Within PET-OMAD-S+D3(BJ) (machine-learned potential), MoWS$_{4}$ [Cm] (-2.4% biaxial strain in the (100) plane) is found to have a V/N of 15.7 Å3/atom.
ReWO$_{6}$ [P4/mmm] (at 3 GPa) was studied in GGA-PBE, where its V/N equals 13.7 Å3/atom.
Within GGA-PBEsol, NiSi [Pmmn] is found to have a V/N of 11.3 Å3/atom. Measurements on NiSi (Pnma) find a volume of 12.15 Å³/atom (diffraction).
Ti$_{2}$YS$_{4}$I [P4/mmm] was studied in GGA-PBE, where its V/N equals 25.6 Å3/atom.
Within GGA-PBEsol, NiCoGeSi [P2$_{1}$/m] is found to have a V/N of 12.3 Å3/atom.
Within GGA-PBE, CdBa$_{2}$GeO$_{5}$ [Pmm2] is found to have a V/N of 17.5 Å3/atom.
Zn$_{3}$Pd [P-6m2] was studied in LDA, where its V/N equals 13.4 Å3/atom.
Cd$_{3}$HgS$_{2}$Se$_{2}$ [P3m1] was studied in WC, where its V/N equals 26.6 Å3/atom.
Within r²SCAN, Pb3HgS2Se2 [Cm] is found to have a V/N of 32.8 Å3/atom.
sc As was studied in GGA-PBE, where its V/N equals 20.5 Å3/atom. Measurements on As (R-3m) find a volume of 21.30 Å³/atom (4 K, diffraction).
Mo$_{2}$S$_{3}$Se [P3m1] was studied in LDA, where its V/N equals 17.7 Å3/atom.
Within PET-OMat-S (machine-learned potential), MgSrSeTe [R3m] is found to have a V/N of 28.9 Å3/atom.
GaB$_{3}$N$_{2}$As$_{2}$ [R3m] was studied in GFN1-xTB (tight binding), where its V/N equals 11.3 Å3/atom.
Within PET-MAD-S 1.6 (machine-learned potential), Mo$_{5}$Ta$_{3}$ [Pmmm] (-1.5% biaxial strain in the (010) plane) is found to have a V/N of 16.2 Å3/atom.
Al$_{2}$SeS [P-6m2] (+1.5% biaxial strain in the (0001) plane) was studied in PBEsol+D3(BJ), where its V/N equals 22.4 Å3/atom.
Within PET-OMat-S (machine-learned potential), CoWHfSi$_{2}$ [I-4m2] is found to have a V/N of 15.1 Å3/atom.
NiCoNa$_{2}$O$_{4}$ [P-3m1] (+0.8% biaxial strain in the (0001) plane) was studied in CHGNet 0.3.0 (machine-learned potential), where its V/N equals 10.7 Å3/atom.
Within rigid-ion Morse (force field), SrTiO3 [P63/mmc] is found to have a V/N of 12.6 Å3/atom. Experiment gives SrTiO3 (Pm-3m) a volume of 11.91 Å³/atom (diffraction).
Within PET-OMat-S (machine-learned potential), Cd$_{3}$Be$_{2}$S$_{4}$Te [I-4m2] is found to have a V/N of 22.5 Å3/atom.
WSe$_{3}$ [P-42$_{1}$m] was studied in SCAN, where its V/N equals 38.2 Å3/atom.
AlSc$_{4}$N$_{5}$ [C2/m] was studied in PET-MAD-S 1.6 (machine-learned potential), where its V/N equals 10.7 Å3/atom.
Within r²SCAN, wurtzite GaAs [P6$_{3}$mc] (-2.4% biaxial strain in the (0001) plane) is found to have a V/N of 21.9 Å3/atom. Experiment gives unstrained GaAs (F-43m) a volume of 22.59 Å³/atom (diffraction).
Within PET-OMat-S (machine-learned potential), AlGaN$_{2}$ [R-3m] (at 3 GPa) is found to have a V/N of 9.0 Å3/atom.
SnSi$_{5}$C$_{6}$ [P3m1] (-0.75% biaxial strain in the (10-10) plane) was studied in PET-MAD-S 1.6 (machine-learned potential), where its V/N equals 11.2 Å3/atom.
Within LDA, Ga$_{4}$Se$_{3}$Te$_{3}$ [Cm] is found to have a V/N of 24.2 Å3/atom.
Within PET-OMat-S (machine-learned potential), TiTa8AlC6 [P-6m2] is found to have a V/N of 13.1 Å3/atom.
Within PET-OMat-S (machine-learned potential), hexagonal close-packed Ag (+1.2% biaxial strain in the (10-10) plane) is found to have a V/N of 18.0 Å3/atom. Measurements on unstrained Ag (P63/mmc) find a volume of 17.81 Å³/atom (diffraction).
NiCo$_{3}$Si$_{8}$ [I4/mmm] was studied in GGA-PBEsol, where its V/N equals 12.7 Å3/atom.
CHf$_{2}$O$_{6}$ [C2] was studied in MACE-MPA-0+D3(BJ) (machine-learned potential), where its V/N equals 13.1 Å3/atom.
Within PBE+D3(BJ), Mo$_{2}$WTaSe$_{8}$ [P-6m2] is found to have a V/N of 20.2 Å3/atom.
Within PET-MAD-S 1.6 (machine-learned potential), Zn$_{3}$O$_{4}$ [Fd-3m] is found to have a V/N of 10.5 Å3/atom.
Within SevenNet-l3i5 (machine-learned potential), CrMn2GaN [P42/mmc] is found to have a V/N of 11.0 Å3/atom.